Within LDA, Ga3NAs2 (P3m1) (at 6 GPa) is found to have a density of states within about 0.2 eV of the Fermi level of 0.088 states/eV per atom.

Within SevenNet-l3i5 (machine-learned potential), GaAuZr (F4̄3m) is found to have a bulk modulus of 109 GPa.

Hf2Nb2CN3 (Cmmm) was studied in PBEsol, where its bulk modulus equals 287 GPa.

Within HSE06, Cu₂TlRbI₄ (I222) is found to have a density of 4.570 g/cm³, a mean distance to the nearest neighbour of 2.731 Å, a lattice constant a of 8.452 Å, a lattice constant b of 8.994 Å, a lattice constant c of 8.838 Å and a mean distance from Cu to its 3 nearest neighbours of 2.581 Å.

Within r2SCAN+D3(BJ), AgCaTeCl (R3̄m) is found to have a volume of 26.1 Å³/atom.

Within MACE-MPA-0 (machine-learned potential), IrCu2Al (F-43m) is found to have a volume of 13.0 Å³/atom.

WAl5 (R-3c) was studied in LDA, where its density of states within about 0.4 eV of the Fermi level equals 0.264 states/eV per atom.

Within LAK, RhTiAs (F4̄3m) (-1% uniaxial strain along [111]) is found to have a volume of 17.2 Å³/atom. Experimentally, unstrained RhTiAs (Pnma) has a volume of 14.88 Å³/atom (diffraction).

SrCu2O3 (Cmmm) was studied in HSE12s, where its density of states within about 0.2 eV of the Fermi level equals 0.227 states/eV per atom.

Within r2SCAN, CuPt₂Nb (Pmmm) (on the lattice of WPt2Cu) is found to have a lowest optical phonon at the zone centre (negative if imaginary) of 102.1 cm⁻¹.

ordered Ba₀.₇₅Ca₀.₂₅Te (Cmmm) (+2% biaxial strain in the (001) plane, other dimensions held) was studied in PBEsol (remark: without LO-TO splitting), where its highest zone-center phonon equals 148 cm-1.

TiVSeTe3 (P3m1) was studied in r2SCAN+rVV10, where its magnetic moment equals 0.17 μB/atom.

dinickel silicide (Pmmn) was studied in PBEsol, where its resistivity at 300 K equals 11.6 μΩ cm. As measured, Ni2Si (orthorhombic, Pnma) has a resistivity of 25 μΩ cm (approximate).

Al₂GeS (I4̄2d) was studied in PBEsol, where its lowest optical phonon at the zone centre (negative if imaginary) equals 87.60 cm⁻¹, its mean electronic relative permittivity equals 10.65 and its long-wavelength refractive index (mean over directions) equals 3.264.

Hg₂Pb₃SeTe₄ (R3̄m) was studied in r2SCAN, where its volume equals 31.1 Å³/atom.

CdAlZn₄Ti₆ (C2/m) was studied in r2SCAN (remark: doubtful), where its formation energy equals -0.25 eV/atom.